DFT-r2SCAN predicts that LiAlTe2 (lithium aluminum telluride) [I-42d, tetragonal] has a net spin moment of 0.00 μB/atom.
DFT-r2SCAN predicts that CaIrO3 [Cmcm] (remark: the magnetic order is undecided) has a net spin moment of 0.20 μB/atom. When CaIrO3 (Cmcm) is measured, the saturation moment per atom is 0.008 μB (polycrystal, 5 K, SQUID magnetometry).
DFT-r2SCAN gives Ge3P4 [P-43m, cubic] a net spin moment of 0.00 μB/atom.
DFT-r2SCAN gives NbNi [R-3m, rhombohedral] (remark: the magnetic order is undecided) a net spin moment of 0.13 μB/atom.
DFT-r2SCAN predicts that Ti5Fe3 [Im-3m] has a net spin moment of 0.16 μB/atom.
DFT-r2SCAN predicts that Ba4ORbSb3 [I4/mcm, tetragonal] has a net spin moment of 0.00 μB/atom.
DFT-HSE06 predicts that AsPrTe [Pnma, orthorhombic] (remark: 4f moments left out) has a net spin moment of 0.00 μB/atom.
DFT-r2SCAN predicts that CaPdSn2 [Cmcm] has a net spin moment of 0.00 μB/atom.
DFT-r2SCAN gives Sr3VO6 [P-1] a net spin moment of 0.05 μB/atom.
DFT-r2SCAN gives Ag4CaGa2 [I4/mmm, tetragonal] a net spin moment of 0.00 μB/atom.
r2SCAN+rVV10 predicts that AgFe2InTe4 [I-42m, tetragonal] has a net spin moment of 0.00 μB/atom.
DFT-r2SCAN gives Al3Fe4Ge [Pmmm, orthorhombic] a net spin moment of 0.00 μB/atom.